Calculated properties

Compound	Space group	Case	Theory	Remark	Result	expt.
Fe	Fm-3m	-	r²SCAN	doubtful	incompressibility 315 GPa	Fe (Im-3m): bulk modulus = 168 GPa (293 K)
In4PAs2Sb	Cm	under biaxial strain of -0.75% in the (001) plane	LDA (VWN)	-	theoretical VBM–CBM gap 0.00 eV	-
InGaAl2O6	Cm	uniaxially strained by -3% along [100]	MACE-MPA-0 (machine-learned potential)	-	mean atomic volume 11.0 A^3/atom	-
MgSiP2	P3m1	-	PET-OMat-S (machine-learned potential)	without LO-TO splitting	highest-frequency Γ mode without LO–TO splitting 507 cm⁻¹	-
Ni2GaAs	Pmn21	uniaxially strained by +1% along [010]	PBE	-	lattice parameter a 3.453 Å; b-axis length 5.505 Å; unit-cell edge length c 5.833 Å; density ρ 7.848 g/cm³; ⟨dNN⟩ 2.372 Å; minimum distance from Ni to its nearest neighbors 2.334 Å	-
Pd	Fm-3m	-	r²SCAN	-	DOS within ~0.2 eV of EF 2.066 states/eV per atom; average electron speed at the Fermi level 2.899 10⁵ m/s	-
GdFe4As12	Im-3	-	PBE+U	-	mean atomic volume 17.1 A^3/atom	-
TbNi4Si	Cmmm	under biaxial strain of +1% in the (001) plane	PBE	-	maximum distance from Si to its first-shell neighbors 2.430 Å; relative change in the (001) interplanar spacing -0.712 %	-
BeMg3O4	P3m1	-	MACE-MPA-0+D3(BJ) (machine-learned potential)	-	min. optical phonon freq. at Γ (imag. as negative) 103.9 cm⁻¹	-
Ti3Al5	Pmmm	+2% uniaxial strain along [100]	EAM (force field)	-	energy difference ΔE with respect to the unstrained lattice 2.414 meV/atom; uniaxial stress (+ tensile, − compressive) 2.324 GPa	-
K2CdSe2O6	R-3m	-	PBEsol	-	mean atomic volume 16.1 A^3/atom	volume = 16.14 Å³/atom (298 K, diffraction)
Pd2GeSi	P21	under biaxial strain of +2.4% in the (001) plane	PBEsol	-	maximum distance from Pd to its first-shell neighbors 3.033 Å; relative change in the (001) interplanar spacing -3.760 %	-
Hf2ZrMoN4	P3m1	pressurized to 10 GPa	PBE	-	DOS within ~0.2 eV of EF 0.380 states/eV per atom	-
LuGaAl2O6	R3	-	PBE	-	mean atomic volume 10.2 A^3/atom	-
HfTi3O8	P2	-	r²SCANh	-	theoretical VBM–CBM gap 3.98 eV	-
CsCl-type FeAl	-	-	PET-OMat-S (machine-learned potential)	-	incompressibility 166 GPa	bulk modulus = 150 GPa (B2)
YScCo2Ga10	Pmmm	-	PBEsol	-	theoretical VBM–CBM gap 0.00 eV	-
NbWCo4	F-43m	uniaxially strained by -1.5% along [110]	PBEsol	-	theoretical VBM–CBM gap 0.00 eV	-
K4HgAs2	R-3m	-	revPBE	-	mean atomic volume 39.3 A^3/atom	volume = 37.93 Å³/atom (diffraction)
antifluorite Li2S	Fm-3m	-	PBEsol	-	mean atomic volume 15.1 A^3/atom	volume = 15.62 Å³/atom (diffraction)
anatase-type ZrO2	-	under biaxial strain of -1% in the (001) plane	PBE	-	theoretical VBM–CBM gap 3.84 eV	unstrained ZrO2 (phase not stated): band gap = 5.8 eV (indirect)
Na2Sn2O5	P4/mmm	-	PBE	-	mean atomic volume 14.2 A^3/atom	-
spinel CaCr2O4	-	spin polarization neglected	r²SCAN	doubtful: it includes the strain energy of another functional's geometry	ΔE vs. ferromagnetic start 2452 meV per Cr atom	-
Pb2CoZnS4	P4/mmm	at 1 GPa	PBEsol	-	dilatation ΔV/V -2.147 %	-
AgAu2	Immm	under biaxial strain of -1.5% in the (001) plane	revPBE	-	theoretical VBM–CBM gap 0.00 eV	-
TiW	Cmmm	under biaxial strain of +2% in the (001) plane, other dimensions fixed	revPBE	-	DOS within ~0.2 eV of EF 1.466 states/eV per atom; average electron speed at the Fermi level 3.774 10⁵ m/s; energy difference ΔE with respect to the unstrained lattice 18.52 meV/atom; ⟨σ∥⟩ (tension positive) 8.361 GPa	-
AuAg3	Cmmm	uniaxially strained by +3% along [001]	rSCAN	doubtful	average electron speed at the Fermi level 11.98 10⁵ m/s	-
Ge2SeTe	-	ultrathin sheet	rev-vdW-DF2	-	conduction band minimum below the vacuum level 3.86 eV	-
SnHf3O8	C2/m	-	PBEsol	-	theoretical VBM–CBM gap 2.53 eV	-
coesite (SiO2)	-	under biaxial strain of +2.25% in the (001) plane	HSE06@PBE	-	theoretical VBM–CBM gap 7.47 eV	unstrained SiO2 (quartz, P3121): band gap = 9.0 eV (approximate)
In2SeS	R3m	-	PBE+D3	-	ΔHf -0.56 eV/atom	-
Nb3TaO8	C222	+2% biaxial strain in the (100) plane, other dimensions held	PBEsol	-	energy difference ΔE with respect to the unstrained lattice 9.630 meV/atom; ⟨σ∥⟩ (tension positive) 6.671 GPa	-